Within r2SCAN meta-GGA, CsAsF4 (cesium tetrafluoroarsenate(III)) (P21) is found to have an atomic volume of 20.9 Å³/atom. Measurements on it find a volume of 21.10 Å³/atom (diffraction).
Within Boltzmann equation in the hybrid HSE06, SiPN3 (P21) is found to have a κC/(κP + κC) at 300 K (phonon BTE, HSE06) of 0.00 %, a ratio of κL along the most conductive direction to that along the least conductive at 300 K (Boltzmann transport, HSE06) of 1.14, a HSE06 Boltzmann-transport lattice thermal conductivity κl along the poorest-conducting direction at 300 K of 104.63 W/(m·K), a mode-averaged phonon linewidth normalized by frequency at 300 K with the HSE06 hybrid functional of 0.3 % and an average lattice thermal conductivity at 300 K (HSE06) of 112.01 W/(m·K).
Mg2ScO3 (Immm) was studied in anisotropic Eliashberg theory in r²SCAN, where its anisotropic Eliashberg Tc (r2SCAN, with any spin-orbit correction) equals 2.4 K.
Within r2SCAN meta-GGA, the Ti-Ir compound Ti5Ir (Cmmm) is found to have a maximum magnetic moment on an individual atom of 1.00 μ_B, a μ_0M_s of 0.00 T, an abs(P(EF)) of 0.00 % and a min(E_non-FM) − EFM of -21 meV per magnetic atom.
zinc beryllium oxide (ZnBeO2) (Pna21) (temperature: 300) was studied in HSE06 hybrid DFT, where its κL,c (300 K, BTE, HSE06) equals 23.92 W/(m·K) and its HSE06 isotope effect P = κ_pure/κ_nat − 1 on the lattice thermal conductivity at 300 K equals 4.8 %.
cesium aluminum sulfide (CsAlS2) (C2/c) was studied in r²SCAN+rVV10 with independent particles and HSE06's gap, where absorption reaches 1 per μm (remark: 0.35 eV above the gap), where its photon energy at α = 1 × 10⁴ cm⁻¹ equals 5.02 eV.
Sc2Zr2O7 (Fd-3m) was studied in DD-r²SCANH with spin-orbit coupling, where its offset of the lowest direct gap above the band gap computed with DD-r²SCANH equals 0.04 eV.
Mg4GeSi (R-3m) was studied in HSE06 hybrid DFT, where its HSE06 lattice thermal conductivity in the a direction at 300 K from the phonon BTE equals 6.80 W/(m·K), its phononic thermal conductivity κph parallel to the crystallographic b axis at 300 K from the BTE at the HSE06 level equals 6.80 W/(m·K), its κL,c (300 K, BTE, HSE06) equals 6.08 W/(m·K), its Λ50 at 300 K (phonon BTE, HSE06) equals 24.3 nm, its average lattice thermal conductivity without isotope scattering at 300 K from the Boltzmann transport equation using HSE06 equals 6.85 W/(m·K) and its 4-phonon scattering normalised by total scattering for heat-transporting modes at 300 K (phonon Boltzmann equation, HSE06 hybrid DFT) equals 5.5 %.